B2NSb (space group P-6m2, no. 187) was studied in LDA (remark: without LO-TO splitting), where its highest Γ-point phonon frequency equals 1099 cm-1. HgPbS2 (space group R-3m, no. 166) (at 4 GPa) was studied in PET-OMAD-S (machine-learned potential) (remark: without LO-TO splitting), where its highest Γ-point phonon frequency equals 248 cm-1. In experiments on unstrained BP (zinc blende, F-43m), the highest zone-centre phonon is 794 cm⁻¹ (300 K, Raman scattering). Within PBE, cubic boron phosphide (+1.5% biaxial strain in the (001) plane) (remark: without LO-TO splitting) is found to have a highest Γ-point phonon frequency of 783 cm-1. MoW (space group Cmmm, no. 65) (+0.75% biaxial strain in the (010) plane) was studied in PBE (remark: without LO-TO splitting), where its highest Γ-point phonon frequency equals 238 cm-1. In the lab, NaI (Fm-3m) shows a highest zone-centre phonon of 115 cm⁻¹ (film, far-infrared transmission). Within PBEsol, NaCl-type sodium iodide (-4.5% uniaxial strain along [111], other dimensions held) (remark: doubtful; without LO-TO splitting) is found to have a highest Γ-point phonon frequency of 144 cm-1. HgZnI4 (space group P-4m2, no. 115) (-2.4% biaxial strain in the (001) plane) was studied in PBE+D3(BJ) (remark: without LO-TO splitting), where its highest Γ-point phonon frequency equals 207 cm-1. Within PBE+D3(BJ), PbGeP2 (space group P3m1) (remark: without LO-TO splitting) is found to have a highest Γ-point phonon frequency of 408 cm-1. ZnGe2SnO5 (space group P3m1) was studied in r²SCAN+rVV10 (remark: without LO-TO splitting), where its highest Γ-point phonon frequency equals 620 cm-1. Within MACE-MPA-0 (machine-learned potential), chalcopyrite-type zinc tin antimonide (at 2 GPa) (remark: without LO-TO splitting) is found to have a highest Γ-point phonon frequency of 205 cm-1. Experimentally, TaP (non-centrosymmetric body-centred tetragonal (NbAs type), I41md) has a highest zone-centre phonon of 410.9 cm⁻¹ (single crystal, 300 K, polarized micro-Raman). Within MS2, TaP (space group Fm-3m) (remark: without LO-TO splitting) is found to have a highest Γ-point phonon frequency of 264 cm-1. Within r2SCAN, a sheet of PdTe2 (+2% biaxial strain in its plane) (remark: without LO-TO splitting) is found to have a highest Γ-point phonon frequency of 210 cm-1. Within MACE-MPA-0 (machine-learned potential), CGeSi14 (space group P-42m) (remark: without LO-TO splitting) is found to have a highest Γ-point phonon frequency of 452 cm-1. In experiments on WSSe (Janus 2H-type monolayer, P3m1), the highest zone-centre phonon is 423 cm⁻¹ (monolayer, 10 K, Raman). WSSe (space group P-6m2, no. 187) (at 1.5 GPa) was studied in PBE+D3(BJ) (remark: without LO-TO splitting), where its highest Γ-point phonon frequency equals 432 cm-1. Cd4Se3S (space group P-43m, no. 215) was studied in PBEsol (remark: without LO-TO splitting), where its highest Γ-point phonon frequency equals 258 cm-1. fluorite-type cobalt disilicide was studied in GFN1-xTB (tight binding) (remark: without LO-TO splitting), where its highest Γ-point phonon frequency equals 336 cm-1. As measured, unstrained GaAs (F-43m) has a highest zone-centre phonon of 269.1 cm⁻¹ (polycrystal, 295 K, micro-Raman). cubic gallium(III) arsenide (-2% biaxial strain in the (001) plane) was studied in GFN1-xTB (tight binding) (remark: without LO-TO splitting), where its highest Γ-point phonon frequency equals 222 cm-1.